Calculated properties

crystal & symmetry & case & method & result & experiment \\
\hline
1T-tantalum disulphide & - & - & BEEF-vdW & mean atomic volume 21.1 Å^3/atom & TaS2 (Fmm2): volume 35.06 Å³/atom (diffraction) \\
trigonal CaBa$_{3}$Ge$_{2}$O$_{9}$ & P$\bar{3}$m1 & constrained to the Ba$_{3}$CaSn$_{2}$O$_{9}$ lattice & BEEF-vdW & density of states N(E) averaged over approximately E$_{F}$ ± 0.4 eV 0.771 states/eV per atom & - \\